Calculated properties

crystal	symmetry	system	expt.	theory	remark	ω_max(Γ) [cm⁻¹]
PdIn2	I4/mcm	-	-	PET-MAD-S 1.6 (machine-learned potential)	without LO-TO splitting	190
Mg3Cu2Pb	P4/mmm	-	-	PBEsol	without LO-TO splitting	276
Mg₂Y	I4/mmm, No. 139	-	-	PBEsol	without LO-TO splitting	228
CaSn₂Br₆	R-3m, No. 166	-	-	r²SCAN+rVV10	without LO-TO splitting	234
Ba₂SrAg	P4mm, No. 99	-	-	PBEsol	without LO-TO splitting	103
dimagnesium silicide (Mg₂Si)	Fm-3m, No. 225	-3.6% uniaxial strain along [001]	unstrained Mg2Si (Fm-3m): highest zone-centre phonon 267 cm⁻¹ (at 300 K)	PBEsol	without LO-TO splitting	294
VNi	P2₁/m, No. 11	-	-	r2SCAN	without LO-TO splitting	305
NiAl₄Ga	P4/mmm, No. 123	-	-	PBEsol	without LO-TO splitting	339
Co5Al4Ge	P4/mmm	+1% uniaxial strain along [001]	-	MACE-MPA-0 (machine-learned potential)	without LO-TO splitting	366
L10 NiFe	P4/mmm	+1.2% shear strain between [001] and [100]	-	HISS	doubtful: it relaxed to a cell whose proportions differ from the given one's by over 8%; without LO-TO splitting	312
Ba₄N₂HI	R-3m, No. 166	on the lattice of Ba4N2HBr	-	r2SCAN	without LO-TO splitting	771
ZrNiAuAl	P-3m1	-	-	PET-OMat-S (machine-learned potential)	without LO-TO splitting	302
MgCdZnS₃	P6₃mc, No. 186	-	-	r2SCAN	without LO-TO splitting	400
CsRbOsO₂F₄	Cm, No. 8	+3% biaxial strain in the (001) plane, other dimensions held	-	r2SCAN	without LO-TO splitting	947
K₅InO₂S	P4/mmm, No. 123	-	-	PBEsol	without LO-TO splitting	412
In₃BSbAs₃	R3m, No. 160	-	-	PBEsol	without LO-TO splitting	587